When Ra3SiO5 (space group I4/mcm, No. 140) is calculated with r2SCAN, the magnetic moment is 0.0 μB/atom.
When the (100) surface of NaAuO2 (space group P21/c) is calculated with r2SCAN, the E_vac − E_VBM is 2.3 eV.
We ran a search for hops corrected in HSE06 (with a learned potential, which alone relaxed some or all structures) on LiNbO3-type TaLiO3 and found that its 3D migration barrier of interstitial H (HSE06) is 0.897 eV.
We ran r²SCAN+rVV10 on the (101) face of Sc4TaN5 (scandium tantalum nitride) (space group C2/m, No. 12) and found that its electron work function is 2.2 eV.
We ran r2SCAN on the (10-10) face of Ba-Au compound BaAu5 (space group P6/mmm, No. 191) and found that its surface energy σ is 0.8 J m⁻².
We ran PBEsol on Pt5AgSi (platinum silver silicide) (space group P4/mmm, No. 123) and found that its magnetic moment is 0.0 μB/atom.
We ran r2SCAN on the CaBe2Ge2-type Ni2ThP2(101) surface (spin-paired calculation) and found that its electron work function is 2.9 eV.
When AlTiN2 (aluminum titanium nitride) (space group P4/mmm, No. 123) (face: (0 0 1)) is calculated with r²SCAN, with faces that a learned potential relaxed and DFT didn't, the formation energy of a 5 nm nanoparticle from MLIP-relaxed slabs (no DFT relaxation) is -1.376 eV/atom.
We ran the study of a defect (r²SCAN, against HSE06's band edges) on an interstitial oxygen atom in β-FeP4 and found that its ΔEf of the defect at midgap under optimal growth conditions for its formation is 1.61 eV and its ΔEf of the interstitial (EF at mid-gap, μ of the pure element) is -1.37 eV.
When the (130) face of Ti3AlO (titanium aluminum oxide) (space group Cmcm, No. 63) is calculated with RPBE, the energy of hydrogen adsorption with the revised Perdew–Burke–Ernzerhof (RPBE) functional is -0.89 eV.
When Cd3BeS4 (cadmium beryllium sulfide) (space group I-42m, No. 121) is calculated with HSE06+D3, the enthalpy of formation is -0.8 eV/atom.
When LaCu18Sc17O36 (space group P-3m1) is calculated with r²SCANh, the enthalpy of formation is -2.6 eV/atom.
When Ge2Te3 (space group C2/c, No. 15) is calculated with r²SCAN+rVV10, the elastic shear modulus is 7 GPa and the Young's modulus of elasticity is 18 GPa.
When Y2Rh3Sn5 (space group Cmc21) is calculated with r²SCAN+rVV10, the average volume per atom is 21 Å³/atom. As measured, it has a volume of 20.57 Å³/atom (diffraction).
We ran r²SCAN+D4 on HfNCl (space group R-3m) and found that its elastic shear modulus is 24 GPa and its Young's modulus of elasticity is 62 GPa.
We ran r2SCAN on the (11-20) surface of SrZn2As2 (space group P-3m1) and found that its adsorption energy of the undissociated H2 molecule with the r²SCAN meta-GGA is -0.10 eV.
We ran PBEsol on the Y-Au compound Y3Au2 (space group P4/mbm, No. 127) and found that its magnetic moment is 0.0 μB/atom.
We ran r²SCAN+rVV10 with independent particles and G0W0's gap, at long wavelengths on K2Se2O7 (space group C2/c) (gap: G0W0, wavelength: 589, thickness: 500) and found that its static refractive index in the independent-particle approximation is 1.60 and its static birefringence Δn (IPA) is 0.017.
When ZnBe3Se4 (zinc beryllium selenide) (space group P-43m, No. 215) is calculated with r2SCAN, the ρ_calc is 4.57 g cm⁻³, the decomposition energy (negative if stable) is 25 meV/atom and the cohesive energy of the solid is 3.76 eV/atom.
When silicon dissolved at low concentration in Ti5TaN6 (titanium tantalum nitride) (space group C2/m, No. 12) is calculated with r2SCAN, the enthalpy of solution of Si substituting for N is 4.37 eV, the heat of solution of silicon on the nitrogen sublattice at the solubility limit is 5.23 eV and the volume change per Si atom substituting for N is 12.4 Å³.
We ran r²SCAN+rVV10 on Mg2Ag5Sn (space group Pbam) and found that its bulk modulus K is 86 GPa.
We ran HSE06 on KZnScTe3 (potassium zinc scandium telluride) (space group Cmcm, No. 63) and found that its calculated smallest valence-to-conduction band separation at the same k-point is 1.77 eV, its calculated band gap in the presence of spin-orbit coupling is 1.49 eV, its ρ_calc is 4.64 g cm⁻³ and its decomposition energy (negative if stable) is 12 meV/atom.
When SrGaP (strontium gallium phosphide) (space group P4/nmm, No. 129) is calculated with r2SCAN, the magnetic moment is 0.0 μB/atom.
When Cd8Zn23CoTe32 (space group P-42m) is calculated with r²SCAN+rVV10, the elastic shear modulus is 21 GPa and the Young's modulus of elasticity is 55 GPa.
When Ba3Sb2O (space group Pbam) is calculated with HSE06, the calculated smallest valence-to-conduction band separation at the same k-point is 1.04 eV.
We ran r2SCAN on TmCuGa3 (space group I4mm) and found that its ρ_calc is 8.56 g cm⁻³, its decomposition energy (negative if stable) is -12 meV/atom and its density of states at the Fermi level is 0.16 per eV per atom.
When Ag3VO4 (space group C2/c) is calculated with r2SCAN, the formation energy E_f of the most favorable swap defect between two different elements is 3.08 eV.
When RhPdB (rhodium palladium boride) (space group Fdd2, No. 43) is calculated with r²SCAN+rVV10, the ρ_calc is 10.18 g cm⁻³, the decomposition energy (negative if stable) is -15 meV/atom, the cohesive energy of the solid is 5.87 eV/atom and the density of states at the Fermi level is 0.41 per eV per atom.
When Ti2TaC3 (space group Immm) is calculated with r2SCAN, the enthalpy of formation is -1.0 eV/atom.
When InAgSeS (space group I2_12_12_1, No. 24) is calculated with r²SCAN+rVV10, the average volume per atom is 26 Å³/atom.
When Mg2C (space group Fm-3m) is calculated with DD-RSH-CAM, the offset of the lowest direct gap above the band gap calculated with DD-RSH-CAM is 0.72 eV.
We ran r2SCAN on Ca2Ru3O8 (calcium ruthenium oxide) (space group C2/m, No. 12) and found that its bulk modulus K is 136 GPa.